Computed values

At the r²SCAN0 level, B2CsNbO6 (Pmn2_1, orthorhombic) shows a computed band gap of 6.09 eV.
According to PBEsol, galena (PbS) (Fm-3m, cubic) has a lattice parameter a of 5.900 Å. When PbS (Fm-3m) is measured, a = 5.914 Å (galena).
At the rev-vdW-DF2 level, GdRh2Si2 (I4/mmm, tetragonal) shows a volume of 16.5 Å³ per atom.
According to SCAN, cubic O3Y2 has an elastic stiffness coefficient c33 of 224 GPa, an elastic stiffness coefficient c44 of 76.5 GPa and an elastic stiffness coefficient c66 of 76.5 GPa. Experiment gives it a C44 of 67 GPa (cubic, single crystal, 298 K).
According to r²SCAN+D4, CsSbS2 (P21/c) has a formation energy per atom of -0.87 eV per atom.
At the r²SCAN+D3 level, rock-salt EuO shows a spin magnetic moment μ_S on the europium atom of 6.64 μB. Measurements on EuO (Fm-3m) find an ordered moment of 6.9 μB (rock salt, for Eu).
At the HSE06+D3 level, C15 Fe2Y shows a formation energy per atom of 0.08 eV per atom.
According to BLYP, GdNi (Cmcm) has a lattice parameter a of 3.841 Å, a b-axis length of 10.546 Å and a c of 4.260 Å. Experiment gives it a = 3.778, b = 10.365, c = 4.221 Å (diffraction, on the paper's own axes).
At the PBE0 level, Ba3InS4Cl (I4/mcm) shows a computed minimum direct energy gap of 4.71 eV.
At the r²SCAN level, In2Na2S6Si (Cc, monoclinic) shows a volume of 25.2 Å³ per atom. Experimentally, it has a volume of 24.43 Å³/atom (293 K, diffraction).
At the HSE06+D3 level, chalcopyrite AgGaSe2 shows a static dielectric constant of 9.2. Experiment gives it a static permittivity of 10.48 (along c).
According to MS2, Li (Im-3m, cubic) has a lattice parameter a of 3.430 Å. Measurements on it find a = 3.51 Å (298 K).
At the PBE0 level, B2Ni3O6 (Pnnm, orthorhombic) shows a formation energy per atom of -1.98 eV per atom.
At the r²SCAN+rVV10 level, inverse spinel Fe2NiO4 (Imma, orthorhombic) shows a bulk modulus K of 204 GPa. In the lab, Fe2NiO4 (trevorite, Fd-3m) shows a bulk modulus of 182.3 GPa (adiabatic, ultrasonic).
According to r²SCAN0, paraelectric CsH2O4P has a lattice parameter a of 4.896 Å, a b-axis length of 6.283 Å, a c of 7.877 Å and a lattice parameter β of 108.32 °. When it is measured, a = 7.912, b = 6.383, c = 4.882 Å (295 K, on the paper's own axes).
At the r²SCAN+D3 level, perovskite KCoF3 (Pm-3m) (remark: the highest of several; with PBEsol+U's ε∞) shows a zone-center LO phonon frequency of 528 cm⁻¹.